First-principles data

| Formula | Space group | Case | Theory | Remark | Result | experiment |
|---|---|---|---|---|---|---|
| ZnHgBr4 | - | free-standing 2D crystal, +3.6% biaxial strain in its plane | DFT (PBE) | - | electron affinity 5.07 eV | - |
| Mn2FePt9 | P4/mmm | - | DFT (PBEsol) | doubtful: it includes the strain energy of another functional's geometry | formation energy -0.26 eV per atom | - |
| Al3As2Sb | Imm2, #44 | +2% biaxial strain in the (001) plane | DFT (PBEsol) | without LO-TO splitting | highest zone-center phonon frequency 342 cm⁻¹ | - |
| W3MoGeSi7 | Pm, #6 | -3% biaxial strain in the (010) plane | vdW-DF-cx | - | computed band gap 0.00 eV | - |
| CuFe | R-3m | - | revPBE | - | density of states within about 0.2 eV of the Fermi level 0.862 states/eV per atom; mean Fermi velocity 3.787 10⁵ m/s; spin polarisation near the Fermi level -39.55 %; largest spin moment on one atom 2.306 μB | Fe0.5Cu0.5 (alloy, Fm-3m): ordered moment 2.35 μB (for Fe, low-temperature saturation magnetization) |
| Ti4CN3 | C2/m, #12 | +1.6% uniaxial strain along [100] | PET-OMat-S (machine-learned potential) | - | energy relative to the unstrained cell 3.114 meV/atom; uniaxial stress, positive in tension 6.407 GPa | - |
| Pb2HfZrO6 | P4/mmm, #123 | - | DFT (PBE) | doubtful | mean electron effective mass 0.28 electron masses | - |
| PbCdSeTe | Amm2, #38 | at 4 GPa | DFT (PBEsol) | - | lattice constant a 5.762 Å; lattice constant b 6.000 Å; lattice constant c 6.128 Å; density 8.248 g/cm³; mean distance to the nearest neighbour 2.817 Å; shortest distance from Pb to its first shell of neighbours 2.888 Å | - |
| LuAl3O6 | R3 | - | DFT (PBE) | - | lattice constant a 5.040 Å; lattice constant c 13.39 Å; density 5.951 g/cm³; mean distance to the nearest neighbour 1.915 Å; shortest distance from Al to its first shell of neighbours 1.867 Å; longest distance from Al to its first shell of neighbours 2.017 Å | - |
| Cd8SSe4Te3 | P3m1, #156 | - | PET-OMAD-S (machine-learned potential) | - | bulk modulus 47 GPa | - |
| BaSrPd4Sb4 | C2/m, #12 | - | DFT (PBEsol) | - | density of states within about 0.2 eV of the Fermi level 0.454 states/eV per atom | - |
| Si | C2/m, #12 | +3.6% uniaxial strain along [100], other dimensions held | Tersoff (force field) | - | energy relative to the unstrained cell 11.22 meV/atom; uniaxial stress, positive in tension 4.659 GPa | - |